In2AlBSb4 [Amm2]; GGA-PBEsol; ΔEf: 0.2 eV/atom
Ga3PAs2 [I-4m2]; GGA-PBEsol; computed band-gap energy: 0.8 eV
Ti2SiC [R3m]; PET-OMat-S (machine-learned potential); ΔEf: -0.8 eV/atom
TaCu2Al [Fm-3m]; EAM (force field); min. optical phonon freq. at Γ (imag. as negative): 165.9 1/cm
MnGa2S4 [I-4]; r2SCAN+rVV10; maximum site-projected spin moment: 4.333 μB
MoNi2Al [P4/mmm]; AM05; ΔEf: -0.3 eV/atom
delafossite ScCuO2 [R-3m], -2.4% strain along the [1-100] axis, no transverse cell relaxation; GGA-PBEsol (remark: without LO-TO splitting); highest Γ-point phonon frequency: 709 1/cm
InGa3Sb2As2 [Amm2]; OFR2; ΔEf: -0.2 eV/atom
LiCdPTe4 [I-4]; PET-OMat-S (machine-learned potential); atomic volume: 35 Å3/atom
CdCl2 [P4_2/mnm]; TASK; computed band-gap energy: 4.4 eV [experiment: CdCl2 (R-3m): band gap = 6.4 eV (single crystal, near-normal-incidence reflectance)]
MoPt [P-6m2]; r²SCAN; atomic volume: 15 Å3/atom
InGaAlAs3 [Pmm2]; PET-OMat-S (machine-learned potential); atomic volume: 26 Å3/atom
PdMnO2 [R-3m]; PET-OMat-S (machine-learned potential); atomic volume: 12 Å3/atom
KHBr2 [P63/mmc]; HSE06+BSE; binding energy Eb of the lowest-energy direct exciton: 1.371 eV; excitation energy of the lowest-lying bright excitonic state: 4.394 eV; n_BSE(589 nm): 1.806
Cu2ZnGeTe4 [I-42m], -3% [110] uniaxial strain; HSE; atomic volume: 27 Å3/atom
TaIrSi [F-43m], -2.25% biaxial strain in the (001) plane, other dimensions held; GGA-PBEsol; strain energy per atom: 29.05 meV/atom; mean biaxial stress (tension positive): -12.61 GPa
Nb3V2 [Fmmm]; GGA-PBEsol; atomic volume: 16 Å3/atom
CaYIr4 [F-43m], biaxially strained by +3% in the (001) plane; PET-OMat-S (machine-learned potential) (remark: without LO-TO splitting); highest Γ-point phonon frequency: 214 1/cm
Nb [Fddd], biaxially strained by -0.75% in the (010) plane; PET-OMAD-S (machine-learned potential); atomic volume: 18 Å3/atom [experiment: unstrained Nb (Im-3m): volume = 18.07 Å³/atom (diffraction)]
LaScP2 [P4/mmm]; HSE12s; C33: 192.8 GPa; C44: 45.67 GPa; polycrystalline Poisson's ratio ν (Hill average): 0.226; longitudinal sound velocity vl (polycrystalline): 6.090 km/s; isotropic aggregate VS: 3.623 km/s; θD^el: 416.2 K
Al3BN4 [P-43m], at 4.5 GPa; GGA-PBEsol (remark: without LO-TO splitting); highest Γ-point phonon frequency: 771 1/cm
RaCaSe2 [R-3m]; HSE (remark: without LO-TO splitting); highest Γ-point phonon frequency: 198 1/cm
Hf2ZrS6 [Cm], +2% uniaxial strain along [100], other dimensions held; r²SCAN; computed smallest direct gap: 1.430 eV
Y3FeNi2 [P4/mmm]; HSE; ΔEf: 0.0 eV/atom
ZrV2CN2 [Imm2]; r2SCAN+rVV10; electronic DOS in a window of about ±0.2 eV centered on the Fermi energy: 0.564 states/eV per atom
TaGaSeCl4 [C2], -3% [100] uniaxial strain; HSE; computed band-gap energy: 2.4 eV
YSc3In2N6 [P3m1], biaxially strained by +4.5% in the (10-10) plane; LDA; computed band-gap energy: 0.2 eV
Lu2Te3 [P2_1/m]; r²SCAN; ΔEf: -1.5 eV/atom
ordered ZrCuGa0.5Al0.5 [P-6m2], keeping the Zr2Pt2GaAl lattice; LAK; electronic DOS in a window of about ±0.2 eV centered on the Fermi energy: 0.668 states/eV per atom
Eu2O2Se [P-3m1], -3% uniaxial strain along [11-20]; r²SCAN; atomic volume: 18 Å3/atom
CaPtPb2O6 [Cmmm], pressurized to 7.5 GPa; GGA-PBEsol; min. optical phonon freq. at Γ (imag. as negative): 70.80 1/cm
Ti2VPt [P4/mmm]; GGA-PBEsol; electronic DOS in a window of about ±0.2 eV centered on the Fermi energy: 0.865 states/eV per atom; avg. Fermi velocity vF: 3.542 10⁵ m/s; Voigt–Reuss–Hill shear modulus: 67.82 GPa; Young's modulus (Voigt–Reuss–Hill average): 181.0 GPa; C11: 235.3 GPa; C12: 166.2 GPa